Computed values

formula, symmetry, case, functional, volume [Å³ per atom], measured
double perovskite Ba2FeMoO6, -, -, PBEsol, 13.0, volume 13.13 Å³/atom (diffraction)
Ga2NP, R3m, at 12 GPa, PBE, 14.7, -
Li4In3GaSe8, R3m, -, PBE, 26.3, -
InGaTlSb3, Imm2, -, PET-MAD-S 1.6 (machine-learned potential), 33.7, -
ordered Hf0.5Zr0.5O2, I41/a, -, PBEsol, 11.0, -
TaNb3P4, C2/m, -, PET-OMat-S (machine-learned potential), 16.5, -
Mg2NiCd2Zn, F222, +2% uniaxial strain along [100], PBEsol, 17.6, -
In2Ga2AsSb3, Pmm2, -, r²SCAN, 30.3, -
YAlN2, C2/m, -, PBEsol, 12.1, -
BiSbS3, R3m, -, PBE+D4, 24.5, -
ZnS, P63mc, +0.75% uniaxial strain along [0001], Stillinger-Weber (force field), 19.8, "unstrained ZnS (16-layer polytype, P63mc): volume 19.78 Å³/atom (diffraction)"
ErCo4Ge2, P42/mnm, -, PBE, 13.8, -
Mg2PtPb, P63/mmc, at 0.5 GPa, PBEsol, 20.3, -
TaMoCo6, P-6m2, -2.25% biaxial strain in the (0001) plane, EAM (force field), 11.8, -
CdZnSeTe, P3m1, -, Stillinger-Weber (force field), 28.0, -
Zn2SnSiO6, R3, -, MACE-MPA-0 (machine-learned potential), 10.6, -
InAl2Bi3, P3m1, -, PBEsol, 33.9, -
MnCo2, P-3m1, at 7.5 GPa, PBEsol, 9.8, -
monoclinic Cr3Se4, -, +1.6% uniaxial strain along [010], PBE, 20.1, -
W2O3Se3, Cmm2, at 2 GPa, r2SCAN+D3(BJ)-ATM, 22.9, -
HfNbN2, P4/mmm, -, PET-MAD-S 1.6 (machine-learned potential), 11.2, -
ilmenite-type CdSnO3, -, -0.5% biaxial strain in the (0001) plane, PBEsol, 13.0, -
Ti2V2CN, C2/m, -0.5% biaxial strain in the (001) plane, r²SCAN, 11.6, -
CdMgSSe, Pmm2, -, PBEsol, 25.2, -